Computed values

formula	space group	measured	functional	volume [Å³/atom]
LaRuSi	P4/nmm, no. 129	volume 20.92 Å³/atom (diffraction)	r2SCAN	21.6
AuCu3-type ScIn₃	-	volume 22.18 Å³/atom (diffraction)	PET-MAD-S 1.6 (machine-learned potential)	22.6